Calculated properties

When CeCo12B6 [R-3m] is calculated with r2SCAN, the saturation magnetization is 0.55 T and the spin polarization P at the Fermi energy is -20 %. Measurements on it find a saturation moment per atom of 0.284 μB (4 K, at 2 T).

We ran r2SCAN on Pu3Li4AsS8 [R-3m] and found that its saturation magnetization is 0.53 T.

We ran r2SCAN on the Ce-Ni-Al compound CeNi4Al [Cmmm] and found that its saturation magnetization is 0.049 T and its spin polarization P at the Fermi energy is 39 %.

When the nickel silicide Ni8Si [I4/mmm] is calculated with r2SCAN, the saturation magnetization is 0.48 T and the spin polarization P at the Fermi energy is -46 %.

When the Cr-Ir compound Cr5Ir [P4/mmm] is calculated with r2SCAN, the saturation magnetization is 0.44 T and the spin polarization P at the Fermi energy is 87 %.

We ran r2SCAN on Heusler SnTiCo2 and found that its saturation magnetization is 0.42 T and its spin polarization P at the Fermi energy is 100 %. Experiment gives SnTiCo2 (Fm-3m) a saturation moment per atom of 0.49 μB.

When the calcium iron germanide CaFe3Ge2 [P63/mmc] is calculated with r2SCAN, the saturation magnetization is 0.82 T and the spin polarization P at the Fermi energy is -37 %.

When Mn3Pd5Sn2 [R-3m] is calculated with r2SCAN, the saturation magnetization is 0.63 T and the spin polarization P at the Fermi energy is -7 %.

When KEuN3H6 [P21/c] is calculated with r2SCAN, the saturation magnetization is 0.61 T and the spin polarization P at the Fermi energy is 82 %.

We ran r2SCAN on FeNiPt [C2] and found that its saturation magnetization is 1.26 T and its spin polarization P at the Fermi energy is -52 %.

When the cesium thallium ruthenium fluoride Cs2TlRuF6 [Fm-3m] is calculated with r2SCAN, the saturation magnetization is 0.058 T.

We ran r2SCAN+U on CoP2O7 [P21/c] and found that its saturation magnetization is 0.10 T.

We ran r2SCAN+U+rVV10 on α-vanadium(IV) oxide sulfate and found that its saturation magnetization is 0.15 T.

When PbNp(PO4)2 [R-3] is calculated with r2SCAN+U, the saturation magnetization is 0.22 T.

We ran r2SCAN+rVV10 on TlPuH2Cl8 [P-1] and found that its saturation magnetization is 0.11 T.

We ran r2SCAN on the Hf-Zr-Ru-Ir compound HfZrRuIr [F-43m] and found that its saturation magnetization is 0.11 T and its spin polarization P at the Fermi energy is 51 %.